We ran Stillinger-Weber (force field) on ZnSe (uniaxial strain ε = +2% along [111]) and found that its volume per atom is 23.0 Å³/atom. When unstrained ZnSe (F-43m) is measured, the volume is 22.55 Å³/atom (diffraction). When HfPd2Ga (Fm-3m) is calculated with DFT-LDA (remark: without LO-TO splitting), the highest phonon wavenumber at q = 0 (without LO–TO splitting) is 155 cm-1.